First-principles data

Compound  Symmetry  expt.  Method  Volume [Å³ per atom]
La38As31Te10  C2/m, no. 12  -  r2SCAN+rVV10  31.4
ScGa5(BO3)6  P-3  -  r2SCAN  8.8
HgPt4Te3  Pm, no. 6  -  r2SCAN  23.3
Ir19Al16Si26  I4/mmm, no. 139  -  r2SCAN  15.1
LiAgZn4Al2O8  P21, no. 4  -  r2SCAN  11.6
Zr12Au4C9Bi6  P-3, no. 147  -  r2SCAN  18.5
LaGe30MoTe32  R3m, no. 160  -  r2SCAN+rVV10  27.4
ScAlO3 (scandium orthoaluminate)  R-3, no. 148  ScAlO3 (Pnma): volume 9.30 Å³/atom (293 K, diffraction)  r2SCAN  10.0